{"compound": "Ga2Pt2ScSr", "space_group": "P-3m1", "method": "DFT (r2SCAN)", "formation enthalpy [eV atom⁻¹]": -1.06}
{"compound": "AgLaMg4", "space_group": "P4/mmm", "method": "r2SCAN+rVV10", "remark": "doubtful", "density of states within about 0.2 eV of the Fermi energy [states/eV per atom]": 0.500}
{"compound": "NiIrSi2", "space_group": "Pmm2", "method": "DFT-PBEsol", "VRH Poisson's ratio": 0.302, "longitudinal sound speed in the polycrystalline material [km/s]": 5.884, "isotropic aggregate VS [km/s]": 3.134, "elastic-constant Debye temperature TD [K]": 450.4}
{"compound": "WTi2C2Si", "space_group": "P-6m2", "method": "DFT-PBEsol", "bulk resistivity at room temperature [μΩ cm]": 43.4}
{"compound": "ordered Hf0.25Zr0.75Cl2", "space_group": "R3m", "method": "SevenNet-0+D3(BJ) (machine-learned potential)", "formation enthalpy [eV atom⁻¹]": -1.80}
{"compound": "NiRu3Mo2", "space_group": "P3m1", "system": "[11-20], [1-100] shear strain component = +0.75%", "method": "DFT (r2SCAN)", "softest optical mode frequency at q = 0 (negative if unstable) [1/cm]": 62.85}
{"compound": "Mo5Sc", "space_group": "P4/mmm", "method": "PET-MAD-S 1.6 (machine-learned potential)", "modulus of rigidity (Hill average) [GPa]": 90.61, "E_Hill [GPa]": 230.9, "C11 [GPa]": 327.3, "C12 [GPa]": 100.4, "C13 [GPa]": 95.83, "C33 [GPa]": 295.5}
{"compound": "TiTe2", "space_group": "P63/mmc", "method": "vdW-DF2", "remark": "without LO-TO splitting", "ω_max(Γ) [1/cm]": 229}
{"compound": "Ag2ZnSnTe4", "space_group": "I-42m", "method": "r2SCAN+rVV10", "remark": "doubtful: it includes the strain energy of another functional's geometry", "formation enthalpy [eV atom⁻¹]": -0.22}
{"compound": "Pd2SrP4", "space_group": "I4/mmm", "method": "PET-OMat-S (machine-learned potential)", "softest optical mode frequency at q = 0 (negative if unstable) [1/cm]": 79.62}
{"compound": "ordered Sr0.5Ca0.5O", "space_group": "P4/mmm", "system": "under an applied pressure of 2 GPa", "method": "DFT-PBEsol", "softest optical mode frequency at q = 0 (negative if unstable) [1/cm]": 150.8, "isotropic average of the lattice thermal conductivity tensor at room temperature [W/mK]": 8.291, "κL perpendicular to c at room temperature [W/mK]": 8.540, "c-axis component of the lattice thermal conductivity tensor at room temperature [W/mK]": 7.792, "mean phonon thermal conductivity κph at room temperature, excluding phonon-isotope scattering [W/mK]": 8.344}
{"compound": "ZnAl2O4 (zinc aluminate)", "space_group": "Cmcm", "lab value": "ZnAl2O4 (Fd-3m): highest zone-centre phonon 758 cm⁻¹ (single crystal, Raman)", "method": "MACE-MPA-0 (machine-learned potential)", "remark": "without LO-TO splitting", "ω_max(Γ) [1/cm]": 701}
{"compound": "Bi3Zr4Ti4Sb", "space_group": "Amm2", "method": "DFT (r2SCAN)", "density of states within about 0.4 eV of the Fermi energy [states/eV per atom]": 0.976, "ω_max(Γ) of the simulation cell [1/cm]": 249.7}
{"compound": "MgNaAs", "space_group": "R-3m", "method": "r2SCAN+rVV10", "calculated direct band gap [eV]": 1.627}
{"compound": "SnCdCu2SeTe3", "space_group": "Cm", "system": "under uniaxial strain of +1.5% in the [010] direction", "method": "DFT (r2SCAN)", "remark": "without LO-TO splitting", "ω_max(Γ) [1/cm]": 203}
{"compound": "C6N6O3", "space_group": "P63/m", "method": "rVV10", "formation enthalpy [eV atom⁻¹]": 0.00}